Calculated properties

When BiAlO<sub>3</sub> [No. 8] is calculated with DFT-PBEsol (remark: without LO-TO splitting), the maximum zone-center phonon frequency (no LO-TO splitting) is 671 cm^-1.
When barium tin tetrafluoride [Amm2] is calculated with r2SCAN+rVV10, the electron effective mass m* is 0.57 m_e.
We ran OFR2 on Au<sub>2</sub>Cu<sub>3</sub> [No. 139] (pressure: 6 GPa) and found that its DOS near E<sub>F</sub> (about ±0.2 eV) is 0.284 states/eV per atom.
We ran PET-OMat-S (machine-learned potential) on orthorhombic LaLuO<sub>3</sub> (+2% uniaxial strain parallel to [100]) and found that its strain-induced change in total energy is 3.504 meV/atom and its uniaxial stress σ (positive in tension) is 3.853 GPa.
We ran MS2 on HfCdGa<sub>2</sub> [No. 123] (remark: doubtful: it includes the strain energy of another functional's geometry) and found that its E<sub>f</sub> is -0.34 eV/atom.
We ran DFT (r2SCAN) on Mo<sub>2</sub>AlC MAX phase and found that its phonon resistivity ρ<sub>ph</sub> perpendicular to c at T = 300 K is 12.53 μΩ cm, its phonon-limited resistivity along the c axis at 300 K is 36.02 μΩ cm, its e-ph coupling constant is 0.377 and its electron mean free path (EMFP) at 300 K is 7.367 nm.
We ran DFT (LDA) on TmBi2O4Br [P4/mmm] (+1.5% biaxial strain in the (001) plane) and found that its magnetization M is 0.25 μB per atom.
When BSe [No. 42] is calculated with DFT (LDA) (remark: doubtful: it includes the strain energy of another functional's geometry), the total energy with respect to the R-3m structure is 17.19 meV/atom.
When Sr<sub>2</sub>BaPbTe<sub>4</sub> [No. 10] is calculated with DFT-PBEsol, the transverse sound velocity v<sub>t</sub> of the polycrystalline aggregate is 1.863 km/s and the Debye characteristic temperature from elastic data is 185.2 K.
We ran hybrid DFT (HSE06) on Rb<sub>2</sub>TeSOF<sub>4</sub> [No. 8] and found that its calculated minimum direct band gap is 3.517 eV.
When YScInGa [F-43m] is calculated with SOGGA, the atomic volume is 21.8 Å3/atom.
When CdGaSbTe [No. 160] (under biaxial strain of +2.25% in the (0001) plane, other dimensions fixed) is calculated with DFT (r2SCAN) (remark: without LO-TO splitting), the maximum zone-center phonon frequency (no LO-TO splitting) is 189 cm^-1.
When Sc<sub>4</sub>Zr<sub>2</sub>ZnGaC<sub>2</sub> [No. 139] is calculated with r2SCAN+SOC (remark: doubtful: the cell and its end members may not have kept one structure), the ΔE<sub>mix</sub> vs. P4/mmm Sc<sub>2</sub>ZrGaC and P4/mmm Sc<sub>2</sub>ZrZnC is -13.83 meV/atom.
We ran MACE-MPA-0 (machine-learned potential) on ordered ZnS<sub>0.5</sub>Se<sub>0.5</sub> [No. 122] (under biaxial strain of +1% in the (110) plane, other dimensions fixed) (remark: without LO-TO splitting) and found that its maximum zone-center phonon frequency (no LO-TO splitting) is 276 cm^-1.
When W2RuCuAl8 [P312] is calculated with MACE-MPA-0 (machine-learned potential) (remark: without LO-TO splitting), the maximum zone-center phonon frequency (no LO-TO splitting) is 320 cm^-1.
We ran EAM (force field) on Co4Cu5 [I4/mmm] and found that its isotropic shear modulus μ (Hill approximation) is 60.53 GPa, its isotropic Young's modulus in the Voigt–Reuss–Hill (VRH) scheme is 157.8 GPa, its C11 is 240.3 GPa, its C12 is 49.93 GPa, its C13 is 112.1 GPa and its C33 is 174.0 GPa.
When GeZr<sub>3</sub>C<sub>3</sub>Sn [No. 25] is calculated with hybrid DFT (HSE06), the DOS near E<sub>F</sub> (about ±0.2 eV) is 0.324 states/eV per atom.
When MgCd<sub>2</sub>Zn<sub>3</sub>Te<sub>6</sub> [No. 156] is calculated with DFT-PBEsol, the electron effective mass m* is 0.08 m_e.
When CaInVF<sub>6</sub> [No. 149] (-1.5% uniaxial strain parallel to [0001]) is calculated with DFT-PBEsol, the magnetization M is 0.22 μB per atom.
We ran DFT (LDA) on La<sub>2</sub>PdZnAs<sub>2</sub>O<sub>2</sub> [No. 115] (+0.8% uniaxial strain parallel to [100]) and found that its DOS near E<sub>F</sub> (about ±0.2 eV) is 0.454 states/eV per atom.
We ran DFT-PBEsol on Ti2Ru3AgAl2 [I-4m2] and found that its C33 is 268.7 GPa, its C44 is 104.5 GPa, its ν<sub>VRH</sub> is 0.314, its polycrystalline P-wave velocity is 6.201 km/s, its transverse sound velocity v<sub>t</sub> of the polycrystalline aggregate is 3.230 km/s and its Debye characteristic temperature from elastic data is 445.1 K.
We ran DFT-PBEsol on V<sub>5</sub>Pb [No. 65] and found that its lowest optical-branch frequency at the BZ center (negative for an imaginary mode) is 110.5 cm^-1.
When Ga5P2AsSb2 [I-4m2] is calculated with r2SCAN+SOC, the hole conductivity effective mass (directional harmonic mean) is 0.110 m_e.
We ran HSEsol on monoclinic GaTe [C2/m] and found that its calculated band gap E<sub>g</sub> is 1.57 eV. As measured, it has a band gap of 1.65 eV (room-temperature photoluminescence peak).
When Ta2Si3C5 [P3m1] is calculated with OFR2, the E<sub>f</sub> is -0.02 eV/atom.
We ran DFT (r2SCAN) on LuPt<sub>3</sub>B [No. 99] and found that its atomic volume is 15.5 Å3/atom.
We ran hybrid DFT (HSE06) on Zr<sub>3</sub>Bi<sub>2</sub> [No. 166] (using the Ti<sub>3</sub>Bi<sub>2</sub> cell parameters) and found that its DOS near E<sub>F</sub> (about ±0.2 eV) is 0.337 states/eV per atom.
We ran hybrid DFT (HSE06) on MnFe<sub>2</sub>ZnN [No. 123] (under biaxial strain of +2% in the (110) plane, other dimensions fixed) and found that its calculated band gap E<sub>g</sub> is 0.00 eV.
We ran DFT (r2SCAN) on In<sub>2</sub>AlP<sub>2</sub>As [No. 119] (-0.8% isotropic strain within the (001) plane) and found that its lattice parameter a is 4.080 Å, its c lattice constant is 17.63 Å, its theoretical density is 4.453 g cm⁻³, its mean nearest-neighbour distance is 2.484 Å, its distance from indium to the closest atom in its first coordination shell is 2.550 Å and its d<sub>max</sub> from In to its first coordination shell is 2.598 Å.
We ran DFT-PBEsol on NaTe [No. 2] (remark: without LO-TO splitting) and found that its maximum zone-center phonon frequency (no LO-TO splitting) is 173 cm^-1.
When MgHgZnS<sub>3</sub> [No. 44] is calculated with DFT-PBEsol (remark: without LO-TO splitting), the maximum zone-center phonon frequency (no LO-TO splitting) is 359 cm^-1.
When MoPd<sub>3</sub> [No. 139] is calculated with DFT-PBEsol, the C13 is 192.0 GPa, the C33 is 342.5 GPa, the C44 is 140.4 GPa, the ν<sub>VRH</sub> is 0.312, the polycrystalline P-wave velocity is 5.680 km/s and the transverse sound velocity v<sub>t</sub> of the polycrystalline aggregate is 2.967 km/s.